Calculated properties

rVV10 gives triclinic C18H10S4 (P-1, No. 2) (under 4 GPa) a mean atomic volume of 10.0 Å³/atom. r²SCAN+D3(BJ) predicts that monoclinic C4H9N5 (C2/c, No. 15) (-0.5% isotropic strain within the (001) plane) has a mean atomic volume of 8.4 Å³/atom. Experiment gives unstrained C4H9N5 (C2/c) a volume of 8.69 Å³/atom (150 K, diffraction). r2SCAN gives hexagonal tricobalt nitride (P6_322, No. 182) (-1.5% isotropic strain within the (11-20) plane) (remark: doubtful) a mean atomic volume of 9.4 Å³/atom. PBEsol gives tetragonal PbWF6 (I4/m, No. 87) a mean atomic volume of 20.6 Å³/atom. PBEsol predicts that monoclinic Au8InSn2 (C2/m, No. 12) (-0.75% isotropic strain within the (001) plane) has a mean atomic volume of 18.5 Å³/atom. PBEsol predicts that IrSe2 (Pa-3) has a mean atomic volume of 18.1 Å³/atom. Measurements on IrSe2 (Pnma) find a volume of 19.35 Å³/atom (diffraction). BEEF-vdW gives hexagonal ZrScB4 (P6/mmm, No. 191) a mean atomic volume of 10.1 Å³/atom. PBEsol predicts that monoclinic Hf2TiIrO8 (C2/m, No. 12) (-4.5% isotropic strain within the (001) plane) has a mean atomic volume of 11.1 Å³/atom. SevenNet-0 (machine-learned potential) gives orthorhombic ordered Ga0.5Al0.5P0.625As0.375 (Pmm2, No. 25) (under 4 GPa) a mean atomic volume of 20.8 Å³/atom. PBEsol gives rhombohedral HfWTi3C5 (R3m, No. 160) a mean atomic volume of 10.4 Å³/atom. PBEsol predicts that monoclinic CuNbO3 (C2/m, No. 12) (under uniaxial strain of +1% in the [001] direction) has a mean atomic volume of 13.8 Å³/atom. As measured, unstrained CuNbO3 (C2/m) has a volume of 13.54 Å³/atom (diffraction). SevenNet-0 (machine-learned potential) predicts that tetragonal ZrSiS4 (I4_1/amd, No. 141) has a mean atomic volume of 21.7 Å³/atom.